Benchmark for Ag6Si2O7 (P21)

Volume
- expt.: 13.73 Å³/atom (diffraction)
- calculated, DFT-r2SCAN: 13.81 Å³/atom